Calculations on La3Ru2Ga3 in C2/m, monoclinic with hybrid DFT (HSE06) yield a calculated bandgap of 0.00 eV. With DFT-PBEsol, we obtain for CaMgZn2Al2 in P-3m1, trigonal a calculated bandgap of 0.00 eV. With optB88-vdW, we obtain for InSbTe2 in R3m, rhombohedral a calculated bandgap of 0.00 eV. Calculations on CF4 phase II (at 1 GPa) with LMBJ yield a calculated bandgap of 16.53 eV. Calculations on SrIn4Ge3 in P4/mmm, tetragonal with DFT (r2SCAN) yield a calculated bandgap of 0.00 eV. Calculations on W2Ir3Ru3 in P-3m1, trigonal with HSE12s+SOC yield a calculated bandgap of 0.00 eV. With hybrid DFT (HSE06), we obtain for In2Ga2AsSb3 in R-3m (-1.5% uniaxial strain along [0001]) a calculated bandgap of 0.00 eV. Calculations on CsTiSe2 in C2/c, monoclinic (-3% biaxial strain in the (100) plane) with hybrid DFT (HSE06) yield a calculated bandgap of 1.81 eV. With M08-HX, we obtain for ScInTe3 in Cmc21 (-4.5% uniaxial strain along [100], other dimensions held) a calculated bandgap of 3.33 eV. With B1WC, we obtain for FePSe in P21/c a calculated bandgap of 1.25 eV. Experimentally, KBiSe2 (R-3m) has a band gap of 1.09 eV (powder, diffuse reflectance). With DFT (r2SCAN), we obtain for KBiSe2 in P4/mbm, tetragonal a calculated bandgap of 0.00 eV. With DFT (LDA), we obtain for ordered Ga0.5Al0.5Sb0.625As0.375 in P3m1, trigonal (-1.5% biaxial strain in the (11-20) plane) a calculated bandgap of 0.00 eV. Calculations on Cu2HgGeSeS2Te in Cm, monoclinic with DFT (LDA) yield a calculated bandgap of 0.00 eV. With DFT (LDA), we obtain for CrMn3Ni2 in Amm2, orthorhombic a calculated bandgap of 0.00 eV. Calculations on C6H6INO in P21, monoclinic with HSE06+D3 yield a calculated bandgap of 4.49 eV. Calculations on ordered SnS0.4Se0.4Te0.2 in R3m, rhombohedral (+1.6% biaxial strain in the (10-10) plane) with GAM yield a calculated bandgap of 0.48 eV. Calculations on BePbSn2As4 in I-4, tetragonal with PBEsol+D3 yield a calculated bandgap of 0.00 eV. Calculations on WTaCo3Ir in R3m, rhombohedral with DFT-PBEsol yield a calculated bandgap of 0.00 eV. With DFT (r2SCAN), we obtain for HgMg2S3 in P3m1, trigonal a calculated bandgap of 1.51 eV. With DFT (r2SCAN), we obtain for KGeO in I4/mmm, tetragonal a calculated bandgap of 0.00 eV. With MS2, we obtain for Ta2MoWCo8 in P-4m2 a calculated bandgap of 0.00 eV. With HSE06+D3(BJ), we obtain for SnZrSe2Te2 in Cm, monoclinic (-3.6% biaxial strain in the (100) plane) a calculated bandgap of 0.00 eV. With rev-vdW-DF2, we obtain for GeSn2S3Se3 in R3, rhombohedral (on the lattice of HfSn2S3Se3) a calculated bandgap of 0.55 eV. Calculations on 4H-GeC in P63mc, hexagonal with hybrid DFT (HSE06) yield a calculated bandgap of 2.98 eV.